Simulation summary

Formula, Symmetry, Case, Functional, Remark, Result, experiment
Cd2SnS2Te, P3m1, -, r2SCAN+D3(BJ), -, CBM effective mass 0.29 mₑ, -
alpha-NaN3, -, -, GW (G0W0@r2SCAN), -, calculated energy gap 7.9 eV, -
Al1 Cu1 Ni2, P4/mmm, -, EAM (force field), doubtful: it relaxed to a cell whose proportions differ from the given one's by over 8%, polycrystalline shear modulus in the Voigt-Reuss-Hill approximation 31.83 GPa; VRH-averaged elastic modulus E 82.06 GPa; elastic tensor component C11 88.32 GPa; elastic tensor component C12 59.78 GPa; elastic tensor component C13 51.71 GPa; elastic tensor component C33 81.83 GPa, -
Hf2 O6 Sn1, P-31m, -, PBEsol, doubtful: two programs disagree under PBEsol, ΔHf -2.8 eV atom⁻¹, -
C1 N2 Ni1, R-3m, -, PBEsol0, -, volume per atom 10 Å3/atom, "C1 N2 Ni1 (P63/mmc): volume = 9.98 Å³/atom (293 K, diffraction)"
Ca3 Na3 P2 Sb1, P-62m, -, PBEsol, -, highest Gamma-point phonon wavenumber of the calculated cell 247.3 cm⁻¹, -
In1 Mg2 Zr1, P4/mmm, -, PBEsol, -, electron-phonon resistivity at 300 K 17 μΩ cm, -
Ga2 Ir1 Sc1, Cmcm, at 6 GPa, r2SCAN-L, -, volume per atom 16 Å3/atom, -
Al2 C2 Sr1, P-3m1, -, PBEsol, -, ΔHf -0.1 eV atom⁻¹, -
MoB3, R-3m, -, LDA (VWN), -, N(E) within ~0.2 eV of EF 0.117 states/eV per atom, -
LuZnPO, R-3m, -0.8% uniaxial strain along [1-100], r2SCAN, -, c lattice constant 29.90 angstrom; mass per unit volume 7.611 g cm⁻³; mean nearest-neighbour distance 2.268 angstrom; shortest bond length from P to its first coordination sphere 2.336 angstrom; longest P bond length in the first coordination shell 2.549 angstrom; mean transverse strain ε_trans 0.213 %, -
Al1 Mn1 Si1, I4mm, -, PET-OMat-S (machine-learned potential), -, volume per atom 12 Å3/atom, -
Cl2 F2 Ta1, P2/c, at 4.5 GPa, rVV10, without LO-TO splitting, top zone-centre optical mode 495 cm⁻¹, -
Cu3 Zn1, P4/mmm, -, PBEsol, -, "N(E) within ~0.2 eV of EF 0.294 states/eV per atom; avg. Fermi velocity vF 9.626 10⁵ m/s; unscreened plasma energy averaged over polarisation directions 8.765 eV; intraband plasma energy for polarisation parallel to the basal plane 8.774 eV; ħω_p,c 8.747 eV; directionally averaged resistivity–mean free path product 7.094 10⁻¹⁶ Ω m²", -
Ga1 Mn2 Re1, Fm-3m, -, HSE12, -, K0 290 GPa, -
Ge1 La3 Zn2, P4/mmm, -, HSE03, -, N(E) within ~0.2 eV of EF 0.885 states/eV per atom, -
Cd3 Pb1 S2 Te2, P3m1, -, SCAN, -, hole effective mass mh* harmonically averaged over directions 0.336 mₑ, -
LuBiV2O8, I-4, -, PBEsol, -, volume per atom 12 Å3/atom, -
cubic LuH2, -, -, HSE06, -, N(E) within ~0.4 eV of EF 0.158 states/eV per atom, -
N1 Zr1, R3m, -, PBEsol, -, electron-phonon resistivity at 300 K 35 μΩ cm, N1 Zr1 (Fm-3m): resistivity = 20 μΩ cm (ceramic)
Ag1 Ga1 Zr1, P-6m2, fixed ZrAgAl cell, LDA, -, N(E) within ~0.2 eV of EF 0.681 states/eV per atom; avg. Fermi velocity vF 3.812 10⁵ m/s, -
Al2 As1 Sb1, P4/mmm, "under uniaxial strain of +2.4% in the [110] direction, other dimensions fixed", r2SCAN+SOC, doubtful, E(ε) − E(0) 4.650 meV/atom, -
N4 Si1 Sn1 Zn2, I-4, -, PET-MAD-S 1.6 (machine-learned potential), without LO-TO splitting, top zone-centre optical mode 790 cm⁻¹, -
Mg2Hg4STe5, P3m1, -, r2SCAN, -, lowest q = 0 optical phonon frequency ν_opt (minus sign if imaginary) 14.53 cm⁻¹, -
Be1 Mg3 Te4, I-42m, -, r2SCAN, without LO-TO splitting, top zone-centre optical mode 411 cm⁻¹, -
B1 In3 P4, Pmm2, -, PET-OMAD-S (machine-learned potential), -, ΔHf -0.1 eV atom⁻¹, -
VRuTaO6, P42nm, -, AM05, doubtful: it includes the strain energy of another functional's geometry, ΔHf -2.2 eV atom⁻¹, -
Hf1 Ru2 Sb2 Zr1, P-4m2, -, r2SCAN+SOC, -, calculated energy gap 0.0 eV, -
InGa4PAs4, R3m, +0.75% biaxial strain in the (0001) plane, HSE06, -, lowest q = 0 optical phonon frequency ν_opt (minus sign if imaginary) 41.42 cm⁻¹, -
Al2 Ga1 N4 Sc1, R3m, +1.5% equibiaxial strain in (0001), HSE06, -, calculated smallest direct gap 3.782 eV, -
Ta2ZrTiN4, P3m1, -, PET-OMAD-S (machine-learned potential), -, ΔHf -1.6 eV atom⁻¹, -
Ni1 Ti1 V3 Zn1, I4/mmm, -, SevenNet-l3i5 (machine-learned potential), -, ΔHf -0.1 eV atom⁻¹, -